Calculated properties

| Formula | Symmetry | Method | Volume [Å³ per atom] | expt. |
|---|---|---|---|---|
| PbSn3O4 | P4/nmm | DFT (r2SCAN) | 18.9 | - |
| Li2CdSnS4 | I-4 | HSEsol | 22.2 | Li2CdSnS4 (Pmn21): volume = 22.48 Å³/atom (296 K, diffraction) |
| BiCu3S3 | R3c | DFT (r2SCAN) | 19.2 | BiCu3S3 (P212121): volume = 19.26 Å³/atom (diffraction) |
| AgAsS₆Si₂ | C2/c | DFT (r2SCAN) | 20.9 | - |
| Ba₂F₆Zn | Fm3̄m | hybrid DFT (HSE06) | 15.3 | - |
| TlInSe2 | Cmc21 | rev-vdW-DF2 | 31.6 | TlInSe2 (I4/mcm): volume = 27.77 Å³/atom (diffraction) |
| As₂CoFe | P2₁/m | DFT (r2SCAN) | 13.5 | - |
| RbAuF4 | I4/mcm | PBE0 | 19.9 | volume = 18.86 Å³/atom (diffraction) |
| B₂PbY₂ | P6̄m2 | DFT (r2SCAN) | 18.3 | - |
| B₂Ir₃Li₂ | Pbam | DFT-PBE | 11.4 | - |
| H₆Mg₄Pt₃ | Im3̄m | DFT (r2SCAN) | 10.6 | - |
| Li4Fe3MoO8 | R3m | hybrid DFT (HSE06) | 9.1 | - |
| O₄S₂Zr₃ | Imm2 | DFT (r2SCAN) | 14.8 | - |
| AsBaK | P6₃/mmc | r2SCAN+rVV10 | 33.3 | - |
| AlCoRuZr | P4₂/mmc | DFT (r2SCAN) | 14.7 | - |
| AgGeY | P6₃mc | DFT-PBE | 21.4 | - |
| AgBr₃Na | P2₁/c | DFT (r2SCAN) | 27.6 | - |
| Pt₄Zr | P4/m | DFT-PBE | 16.4 | - |
| FeMgO₂ | P1̄ | r2SCAN+U | 9.8 | - |
| H₆N₂P₄S₄ | P1 | r2SCAN+D4 | 16.6 | - |
| LaNiAs | I41md | DFT (r2SCAN) | 20.5 | - |
| CdNd | Pm3̄m | DFT (r2SCAN) | 28.4 | - |
| AlGaY | P6̄m2 | DFT-PBE | 20.7 | - |
| N₃Ta₄V₂ | C2/m | DFT (r2SCAN) | 12.4 | - |
| CaNb3O6 | P6322 | DFT-PBEsol | 13.0 | - |
| BiLiSn | F4̄3m | DFT (r2SCAN) | 25.8 | - |
| C15 LaOs₂ | - | DFT (r2SCAN) | 19.2 | volume = 19.29 Å³/atom (diffraction) |
| MnO₆RhSr | P312 | r2SCAN+U | 13.2 | - |
| rock-salt HoSe | - | DFT-PBE | 23.5 | volume = 22.91 Å³/atom (diffraction) |
| Nb₂CH | P3m1 | DFT (r2SCAN) | 11.2 | - |
| Cl₃CsMn | P6₃/mmc | r2SCAN+rVV10 | 27.4 | Cl3CsMn (R3m): volume = 28.11 Å³/atom (diffraction) |
| Ca₂N₃Re | Cmc2₁ | DFT-PBE | 16.0 | - |